{"formula": "Sc₂AlLaO₆", "sg": "No. 164", "xc": "r²SCAN", "theoretical density [g/cm^3]": 4.447, "mean distance to the closest neighbouring atom [Å]": 2.097, "unit-cell parameter a [Å]": 3.494, "lattice parameter c [Å]": 12.42, "mean distance between the aluminum site and the 6 closest atoms [Å]": 2.169}
{"formula": "GaAlN2", "sg": "P3m1", "case": "-3.6% biaxial strain in the (0001) plane", "xc": "PET-OMat-S (machine-learned potential)", "E_strain [meV/atom]": 42.16, "avg. in-plane stress (+ = tension) [GPa]": -17.70}
{"formula": "Rh₂Th", "sg": "No. 194", "case": "6 GPa", "xc": "r²SCAN", "N(E) within ~0.2 eV of E_F [states/eV per atom]": 0.241}
{"formula": "W₂NbS₅Se", "case": "sheet, -3% uniaxial strain along the shortest lattice vector", "xc": "GFN1-xTB (tight binding)", "N(E) within ~0.2 eV of E_F [states/eV per atom]": 0.670, "E_strain [meV/atom]": 8.435, "2D uniaxial stress σ (positive in tension) [N/m]": -2.961}
{"formula": "Fe2PtCo", "sg": "Cmmm", "xc": "GGA-PBEsol", "net magnetic moment μ [μB per atom]": 1.81}
{"formula": "AlB₃N₄", "sg": "No. 215", "case": "ε_[111] = +4.5%, uniaxial", "xc": "GFN1-xTB (tight binding)", "V/N [Å³/atom]": 7.4}
{"formula": "SnZrPb₂O₆", "sg": "No. 38", "xc": "LAK", "remark": "doubtful", "direction-averaged hole mass m_h (harmonic mean) [m_0]": 0.693}
{"formula": "Nb₂TaK₃O₉", "sg": "No. 8", "case": "biaxially strained by -2% in the (100) plane", "xc": "HSE06@PBE", "computed smallest direct gap [eV]": 4.386}
{"formula": "NbBiLi₂O₆", "sg": "No. 146", "xc": "GW (G0W0 from PBEsol)", "computed smallest direct gap [eV]": 2.550}
{"formula": "VHfSe₄", "case": "sheet", "xc": "GGA-PBEsol", "unit-cell parameter a [Å]": 3.514, "b-axis lattice constant [Å]": 6.103, "mean distance to the closest neighbouring atom [Å]": 2.540, "thickness between the outermost atoms [Å]": 3.228}
{"formula": "Al₂GaInP₄", "sg": "No. 156", "case": "biaxially strained by -1.5% in the (0001) plane", "xc": "PET-OMat-S (machine-learned potential)", "lowest ω_opt(Γ) (< 0 if imaginary) [cm⁻¹]": 54.39}
{"formula": "CrWO₆", "sg": "No. 38", "xc": "SCAN", "remark": "doubtful: it includes the strain energy of another functional's geometry", "formation energy per atom [eV per atom]": -1.87}
{"formula": "GaAlY₂N₄", "sg": "No. 160", "xc": "GGA-PBEsol", "formation energy per atom [eV per atom]": -1.11}
{"formula": "Co₄YCeSi₄", "sg": "No. 12", "case": "biaxially strained by -1% in the (001) plane", "xc": "GGA-PBE", "V/N [Å³/atom]": 14.8}
{"formula": "KH₂PO₃S", "sg": "No. 8", "case": "(100) in-plane biaxial strain of +3%, no out-of-plane cell relaxation", "xc": "HSE06@PBE", "computed band-gap energy [eV]": 5.77}
{"formula": "CsSnI₃ (cesium tin triiodide)", "sg": "No. 221", "case": "lattice fixed to that of CsSnBr₃", "xc": "r²SCAN", "computed band-gap energy [eV]": 0.00}
{"formula": "Ti₂GeSi₃", "sg": "No. 21", "xc": "GGA-PBE", "remark": "doubtful: the average over energy may be far from the value at the Fermi level itself, and can even change the other way", "N(E) within ~0.4 eV of E_F [states/eV per atom]": 0.365}
{"formula": "Au₄Ru", "sg": "No. 166", "case": "biaxially strained by +1.5% in the (0001) plane", "xc": "SevenNet-0 (machine-learned potential)", "V/N [Å³/atom]": 17.3}
{"formula": "Al₅Cu₃", "sg": "No. 25", "xc": "GGA-PBE", "N(E) within ~0.2 eV of E_F [states/eV per atom]": 0.334}
{"formula": "SnNbCa₂O₆", "sg": "No. 87", "case": "2.5 GPa", "xc": "r²SCAN", "computed band-gap energy [eV]": 0.00}
{"formula": "CdZnF4", "case": "sheet, +1.2% uniaxial strain along a shortest lattice vector", "xc": "GGA-PBEsol", "in-plane transverse strain [%]": -0.424}
{"formula": "NbTaY₂O₈", "sg": "No. 5", "case": "ε_[100] = -2.4%, uniaxial", "xc": "GGA-PBEsol", "unit-cell parameter a [Å]": 6.792, "b-axis lattice constant [Å]": 10.95, "lattice parameter c [Å]": 5.020, "theoretical density [g/cm^3]": 6.698, "mean distance to the closest neighbouring atom [Å]": 1.957, "min. Nb–1NN distance [Å]": 1.848}
{"formula": "langasite-type Ba₃Ga₃Si₂TaO₁₄", "xc": "LAK", "remark": "doubtful: it includes the strain energy of another functional's geometry", "formation energy per atom [eV per atom]": -2.98}
{"formula": "Pb₂SSe", "sg": "No. 166", "xc": "PET-MAD-S 1.6 (machine-learned potential)", "V/N [Å³/atom]": 28.1}
{"formula": "TiAl", "sg": "P4/nmm", "case": "-1.5% uniaxial strain along [100], other dimensions held", "xc": "LDA", "N(E) within ~0.2 eV of E_F [states/eV per atom]": 0.939}
{"formula": "SnPd₃", "sg": "No. 187", "xc": "GGA-PBE", "V/N [Å³/atom]": 17.7, "observed": "SnPd3 (Pm-3m): volume = 15.61 Å³/atom (diffraction)"}
{"formula": "Al₂GaP₃", "sg": "No. 156", "case": "biaxially strained by -0.8% in the (0001) plane", "xc": "GW (G0W0 from PBE)", "computed band-gap energy [eV]": 2.14}
{"formula": "ZnCdSe₂", "sg": "No. 115", "case": "biaxially strained by +2% in the (001) plane", "xc": "r²SCAN", "electron effective mass [m_0]": 0.11}
{"formula": "AgAl", "sg": "P-6m2", "case": "+1.6% biaxial strain in the (0001) plane", "xc": "GGA-PBEsol", "V/N [Å³/atom]": 16.5, "observed": "unstrained AgAl (R-3m): volume = 17.18 Å³/atom (diffraction)"}
{"formula": "Mn₃Gd₂Sb₄S₁₂", "sg": "No. 8", "xc": "PBE+U", "maximum spin magnetic moment on a single atom [μ_B]": 6.870}
{"formula": "AgInTe₂ (silver indium telluride)", "sg": "No. 166", "xc": "r²SCAN", "N(E) within ~0.2 eV of E_F [states/eV per atom]": 0.467, "mean Fermi speed [10⁵ m/s]": 5.654, "G_H [GPa]": 20.14, "VRH Young's modulus [GPa]": 53.93, "structural energy difference relative to the I4̄2d form [meV/atom]": 115.0, "Poisson's ratio ν_H in the Hill approximation": 0.339}
{"formula": "Pb₂Si₃CGe₄", "sg": "No. 160", "case": "lattice fixed to that of Sn₂Si₃CGe₄", "xc": "GGA-PBEsol", "mean distance to the closest neighbouring atom [Å]": 2.300, "mean distance between the lead site and the 4 closest atoms [Å]": 2.610}